Calculated properties

MnSc2S4 (Fd-3m)
functional: r2SCAN meta-GGA
current spin polarization along the optimal direction: 0.0 %
maximum altermagnetic spin splitting: 0.00 eV
mean altermagnetic band splitting: 0.000 eV

Mg2CsF5 (I4_1md)
functional: r2SCAN meta-GGA
formation energy: -3.54 eV per atom

GeBr2Cl (C2/m)
functional: r2SCAN+D4
crystallographic density D_x: 3.27 g/cm³
decomposition energy ΔE_d (compound minus competing phases): 4 meV/atom

CaF2 (Fm-3m)
functional: derived from diffusion Monte Carlo on cohesion (with LDA's fixed nodes, against r2SCAN+rVV10)
decrease in E_coh on going to DMC: 0.19 eV per atom

Bi4Ac4LaCsS2 (P-3m1)
functional: HSE06 hybrid DFT
theoretical energy band gap: 0.20 eV

FeCs2GeSe4 (C2)
functional: r2SCAN meta-GGA
crystallographic density D_x: 4.22 g/cm³
cohesive energy: 3.41 eV per atom

BeP2O6 (C2)
functional: r2SCAN meta-GGA
formation energy: -2.50 eV per atom

BiYTeS2 (R3m)
functional: HSE06 hybrid DFT
theoretical minimum direct band gap: 1.78 eV

GaFe3F12 (R-3c)
functional: HSE06 hybrid DFT
HSE06-calculated average altermagnetic (AM) splitting of opposite-spin bands: 0.000 eV

double perovskite ReMgSr2O6
functional: DFT (PBE)
maximum local moment m_max: 0.44 μ_B
μ_0M_s: 0.09 T
spin polarization ratio at the Fermi energy (absolute value): 95 %
energy advantage of parallel spin alignment over the best alternative arrangement: 17 meV per magnetic atom

MnNiLa2O6 (P2_1/c), double counting: following, kelvin: 600
functional: PBEsol+DMFT at 600 K, paramagnetic
paramagnetic DFT+DMFT gap: 0.3 eV
largest DMFT instantaneous on-site magnetic moment (z component): 3.15 μ_B
experiment: MnNiLa2O6 (monoclinic B-site ordered double perovskite, P21/c): band gap = 1.42 eV (ceramic, UV-visible absorption)

RbSrTiNbO6 (Pm)
functional: HSE06 hybrid DFT
net spin moment: 0.00 μB/atom

VBrCl (P63mc)
functional: r2SCAN+rVV10
formation energy: -1.52 eV per atom

Ag3O (P-31m)
functional: optB86b-vdW
formation energy: -0.10 eV per atom

Rb7Au5O2 (Immm)
functional: DFT (PBE)
crystallographic density D_x: 5.72 g/cm³
decomposition energy ΔE_d (compound minus competing phases): -4 meV/atom
cohesive energy: 2.52 eV per atom

AlOsMnCr (F-43m)
functional: r2SCAN meta-GGA
maximum local moment m_max: 3.48 μ_B
μ_0M_s: 0.00 T
spin polarization ratio at the Fermi energy (absolute value): 0.0 %
energy advantage of parallel spin alignment over the best alternative arrangement: -197 meV per magnetic atom

Hg3AsS4Cl (P6_3mc)
functional: DFT (PBE)
theoretical minimum direct band gap: 1.79 eV

AlMgY (R-3m)
functional: r2SCAN meta-GGA
net spin moment: 0.00 μB/atom

TaNF (C2/m)
functional: r2SCAN meta-GGA
formation energy: -1.91 eV per atom

Mn2RhPt (I4/mmm)
functional: r2SCAN meta-GGA
net spin moment: 0.00 μB/atom

ZrBa2NaN3 (P4/nmm)
functional: r2SCAN meta-GGA
crystallographic density D_x: 5.40 g/cm³
decomposition energy ΔE_d (compound minus competing phases): 142 meV/atom
cohesive energy: 4.52 eV per atom

Ta3SiN (Cmcm)
functional: r2SCAN meta-GGA
net spin moment: 0.00 μB/atom

YbCoO3 (Pnma)
functional: r2SCAN+U
formation energy: -2.37 eV per atom

TaTiU2N6 (C2/m)
functional: r2SCAN meta-GGA
remark: the magnetic order is undecided
maximum local moment m_max: 0.79 μ_B
μ_0M_s: 0.00 T
spin polarization ratio at the Fermi energy (absolute value): 0.0 %
energy advantage of parallel spin alignment over the best alternative arrangement: -2 meV per magnetic atom